Computed values

## hcp Fe, ε_[1-100] = +3%, uniaxial
r²SCAN+rVV10 results
cell volume per atom: 10 Å3/atom
observed: unstrained Fe (Im-3m): volume 11.64 Å³/atom (10 K, diffraction)

## CSe2 (space group P42/mnm), at 2 GPa
r²SCAN+D4 results
remark: doubtful
directional harmonic mean hole mass ⟨1/m_h*⟩⁻¹: 0.609 m0

## Li2RaPbSe4 (space group I-42m, No. 121)
PBEsol results
remark: doubtful
ε(0): 12

## Tl2LiAgBr2Cl2 (space group Pmm2, No. 25)
PBEsol results
heat of formation: -1.0 eV per atom

## Tl4CdHgSi2Se8 (space group P-42m, No. 111)
SCAN results
directional harmonic mean hole mass ⟨1/m_h*⟩⁻¹: 0.763 m0
median photon energy of the optical transitions: 4.500 eV

## C10H4N2S2 (space group P21/c, No. 14), under biaxial strain of +1% in the (010) plane
r²SCAN+rVV10 results
calculated VBM–CBM gap: 2.0 eV

## ScBiO4 (space group Cmmm, No. 65), under biaxial strain of +0.5% in the (010) plane
HSE06 results
first-shell O bond distance (max.): 2.138 Å
relative change in the (010) interplanar spacing: -0.208 %

## purple plague (AuAl2) (space group Fm-3m, No. 225), ε_[110] = +2%, uniaxial
r²SCAN+D3(BJ) results
cell volume per atom: 18 Å3/atom
observed: unstrained AuAl2 (Fm-3m): volume 18.00 Å³/atom (diffraction)

## Pb3Sn2SSe4 (space group R3m, No. 160)
HSE06 results
calculated minimum direct band gap: 0.350 eV

## Mn3FeSn2F12 (space group C2, No. 5)
PBEsol results
highest spin moment of any atom: 4.326 μB

## LaRu4Sb12 (space group Im-3, No. 204), ε_[001] = +0.75%, uniaxial
r2SCAN results
calculated density: 8.145 g/cc
mean NN distance: 2.681 Å
minimum first-shell distance around La: 3.504 Å
first-shell La bond distance (max.): 3.536 Å
mean lateral strain ε_lat: -0.147 %

## UFeGa5 (space group P4/mmm, No. 123)
r2SCAN results
remark: doubtful: it includes the strain energy of another functional's geometry
heat of formation: -0.2 eV per atom